In the lab, PtSe2 (P-3m1) shows a volume of 20.18 Å³/atom (diffraction).
Task: estimate the rev-vdW-DF2 result for cubic platinum diselenide (Pa3̄).
Answer: volume 19.9 Å³ per atom

Task: estimate the PET-OMAD-S (machine-learned potential) result for tetragonal K₂InH₅ (P4/mmm).
Answer: volume 17.2 Å³ per atom

Experiment gives NiMnSb (F-43m) a volume of 17.35 Å³/atom (diffraction).
Q: What does PET-OMat-S (machine-learned potential) give for half-Heusler NiMnSb (F4̄3m)?
A: The volume is 17.2 Å³ per atom.

Task: estimate the DFT-r2SCAN result for hexagonal Hg₃S₂Se (P6₃mc) (remark: doubtful).
Answer: volume 27.3 Å³ per atom

Q: What does DFT-PBEsol give for tetragonal AgCuInGaSe₄ (I4̄) (biaxially strained by +2% in the (100) plane)?
A: The volume is 24.6 Å³ per atom.

Q: What does DFT-r2SCAN give for monoclinic La₃Al₁₅Hf₅O₃₇ (Cc) (remark: doubtful: the cell isn't fully relaxed)?
A: The volume is 11.0 Å³ per atom.

Task: estimate the DFT-r2SCAN result for trigonal PtCu₅Al₄ (P3m1) (biaxially strained by -3.6% in the (0001) plane).
Answer: volume 12.9 Å³ per atom

Task: estimate the DFT-r2SCAN result for rhombohedral Li₃NbS₃Se (R3m).
Answer: volume 28.3 Å³ per atom

In the lab, LaN (Fm-3m) at ambient pressure shows a volume of 18.62 Å³/atom (diffraction).
Q: What does DFT-r2SCAN give for rock-salt lanthanum nitride (under 3 GPa)?
A: The volume is 18.3 Å³ per atom.

As measured, V3Ge (Pm-3n) has a volume of 13.48 Å³/atom (diffraction).
Task: estimate the DFT-PBEsol result for A15 V₃Ge (Pm3̄n).
Answer: volume 13.0 Å³ per atom

Task: estimate the MACE-MPA-0 (machine-learned potential) result for monoclinic Cr₃Hf₂Ta₃C₈ (P2/m).
Answer: volume 10.4 Å³ per atom

Q: What does DFT-r2SCAN give for orthorhombic CaNi₂Pd₂Ga₆ (Amm2)?
A: The volume is 15.8 Å³ per atom.

Task: estimate the vdW-DF2 result for orthorhombic CdHgSeTe (Pmm2).
Answer: volume 36.4 Å³ per atom

Q: What does SevenNet-l3i5 (machine-learned potential) give for orthorhombic ScMnGe (Pnma) (remark: not the ground state)?
A: The volume is 16.7 Å³ per atom.

Task: estimate the DFT-PBEsol result for tetragonal BaMgCu (P4/nmm) (biaxially strained by -2% in the (001) plane).
Answer: volume 28.1 Å³ per atom

Q: What does PET-OMAD-S+D3(BJ) (machine-learned potential) give for monoclinic HfZrTiS₃Se₃ (Cm)?
A: The volume is 20.3 Å³ per atom.

Q: What does DFT-PBEsol give for tetragonal Y₄ZrN₅ (I4/m)?
A: The volume is 13.7 Å³ per atom.

Measurements on unstrained NbSn2 (Fddd) find a volume of 22.19 Å³/atom (diffraction).
Task: estimate the DFT-r2SCAN result for NbSn2 (Fddd) (-0.8% biaxial strain in the (001) plane).
Answer: volume 22.3 Å³ per atom

Q: What does SevenNet-l3i5 (machine-learned potential) give for cubic Rh₃Co (Pm3̄m)?
A: The volume is 13.4 Å³ per atom.

Task: estimate the r²SCAN+D3(BJ) result for orthorhombic CH₄N₂Se (Pmc2₁) (under 3 GPa).
Answer: volume 9.7 Å³ per atom

Q: What does DFT-r2SCAN give for Cs2Cu2HfSe4 (C222)?
A: The volume is 28.8 Å³ per atom.

As measured, VRh (P4/mmm) has a volume of 13.58 Å³/atom (diffraction).
Task: estimate the SCAN result for tetragonal VRh (P4/mmm).
Answer: volume 13.2 Å³ per atom

Task: estimate the PET-OMAD-S (machine-learned potential) result for monoclinic Au₇In₂Ga₂ (C2/m) (biaxially strained by -1.5% in the (001) plane).
Answer: volume 19.2 Å³ per atom

Task: estimate the MACE-MPA-0 (machine-learned potential) result for Cr2NiB2 (Immm).
Answer: volume 8.7 Å³ per atom